DFT results

## Na(O$_2$)$_2$ (space group P2/m, no. 10)
DFT-HSE06 results
magnetic moment per atom: 0.00 μB per atom

## CsCl-type PdCu
DFT-r2SCAN results
theoretical density: 10.67 g cm⁻³
E$_{hull}$ (compound itself excluded from the hull): -15 meV per atom
atomisation energy per atom: 4.12 eV/atom
total density of states (TDOS) at E$_F$: 0.55 per eV per atom

## Fe$_3$Al$_2$Si$_3$ (space group P-1, no. 2), compare: elements
DFT-PBEsol results
volume V from the PBE functional revised for solids (PBEsol): 11.94 Å3/atom
E$_{form}$ at the PBEsol level: -0.557 eV/atom
measured: volume 12.54 Å³/atom (293 K, diffraction)

## ScGaN$_2$ (space group Pmc2$_1$, no. 26), (110) facet, atoms: as cut
DFT-r2SCAN results
ionization energy (IE) calculated with a semilocal XC functional: 5.04 eV
electron affinity χ from a semilocal functional: 2.15 eV